Q: What does DFT (PBE) give for YRuB2 in Pnma, no. 62?
A: The theoretical band gap is 0.0 eV.
Experiment gives it a band gap of 0 eV (LuRuB2 type, a metal, no gap).

Task: estimate the hybrid DFT (HSE06) result for rubidium germanium trichloride in R3m, no. 160.
Answer: theoretical band gap 2.0 eV
In the lab, RbGeCl3 (P21/m) shows an optical gap of 3.9 eV (powder, UV-visible absorption edge).

Q: What does hybrid DFT (HSE06) give for La2GeI2 in P3m1?
A: The theoretical band gap is 0.8 eV.

Task: estimate the G0W0 with spin-orbit coupling result for low-temperature monoclinic bismuth(III) phosphate.
Answer: theoretical band gap 5.3 eV
When it is measured, the band gap is 4.49 eV (powder, diffuse reflectance).

Task: estimate the DFT (r2SCAN) result for Cs7GdO5 in P1, no. 1.
Answer: theoretical band gap 2.2 eV

Task: estimate the hybrid DFT (HSE06) result for NaTlHgF6 in I4mm.
Answer: theoretical band gap 1.8 eV

Q: What does DFT (r2SCAN) give for K2NiF6 in Fm-3m?
A: The theoretical band gap is 2.5 eV.

Task: estimate the hybrid DFT (HSE06) result for Sc2PoO2 in I4/mmm.
Answer: theoretical band gap 0.1 eV

Q: What does r2SCAN+U give for BaFe4O7 in P312, no. 149?
A: The theoretical band gap is 2.3 eV.

Task: estimate the DFT (PBE) result for NaPt in P-6m2, no. 187.
Answer: theoretical band gap 0.0 eV

Q: What does hybrid DFT (HSE06) give for CsPaO3 in C2/m, no. 12?
A: The theoretical band gap is 5.0 eV.

Task: estimate the hybrid DFT (HSE06) result for Li2CdGeSe4 in I-4, no. 82.
Answer: theoretical band gap 2.8 eV
As measured, Li2CdGeSe4 (orthorhombic) has a band gap of 2.5 eV.

Q: What does GW (G₀W₀@r2SCAN) give for Na2MoO4 in Fddd (start: r²SCAN)?
A: The theoretical band gap is 7.3 eV.
Experiment gives Na2MoO4 (Fd-3m) an optical gap of 4.57 eV (absorption edge from [F(R)hv]^2 plot, UV-Vis diffuse reflectance).

Q: What does hybrid DFT (HSE06) give for lithium metaantimonate in Pnna, no. 52?
A: The theoretical band gap is 4.3 eV.

Task: estimate the hybrid DFT (HSE06) result for LiZnAlF6 in Cmmm.
Answer: theoretical band gap 8.2 eV

Task: estimate the hybrid DFT (HSE06) result for Zn2NBr in Pna2_1, no. 33.
Answer: theoretical band gap 3.4 eV
Measurements on it find a band gap of 3.28 eV.